| Formula | Symmetry | Method | Magnetic moment per atom [μ_B/atom] | experiment |
|---|---|---|---|---|
| orthorhombic gadolinium iridium oxide (Gd<sub>2</sub>IrO<sub>6</sub>) | P2<sub>1</sub>2<sub>1</sub>2<sub>1</sub> | r2SCAN meta-GGA | 0.00 | - |
| triclinic CuCo<sub>2</sub>(PO<sub>4</sub>)<sub>2</sub> | P-1 | r²SCAN+U | 0.00 | - |
| NiS2F2 | P-1 | r²SCAN+rVV10 | 0.00 | - |
| BaCu(CO3)F2 | Pbcm | r2SCAN meta-GGA | 0.12 | - |
| melilite-type Eu<sub>2</sub>MnSi<sub>2</sub>O<sub>7</sub> | - | r²SCAN+U | 0.75 | saturation moment per atom 0.75 μB (powder, M(H) up to 9 T at 1.8 K) |
| CaMnTeO6 | P312 | r²SCAN+U | 0.00 | - |
| orthorhombic sodium neptunium oxide (Na<sub>3</sub>NpO<sub>4</sub>) | Fmmm | r2SCAN meta-GGA | 0.00 | - |
| orthorhombic zinc cobalt palladium oxide (ZnCoPdO<sub>4</sub>) | Imma | r²SCAN+U | 0.00 | - |
| Sr8V6O19 | C2 | r²SCAN+U | 0.00 | - |
| cubic lithium cobalt sulfide (LiCo<sub>5</sub>S<sub>8</sub>) | F-43m | r2SCAN meta-GGA | 0.14 | - |
| LiEuPSe4 | Ama2 | r²SCAN+rVV10 | 0.00 | - |
| maricite NaFePO<sub>4</sub> | - | r²SCAN+U | 0.00 | - |
| La3GeS6 | Cmc21 | r²SCAN+rVV10 | 0.00 | - |
| orthorhombic CuFeO(PO<sub>4</sub>) | Pnma | r²SCAN+U | 0.00 | - |
| monoclinic Na<sub>3</sub>Ni(CO<sub>3</sub>)(PO<sub>4</sub>) | P2<sub>1</sub>/m | r²SCAN+U | 0.00 | - |
| tetragonal U(P<sub>2</sub>S<sub>6</sub>)<sub>2</sub> | I4<sub>1</sub>/a | r²SCAN+rVV10 | 0.12 | - |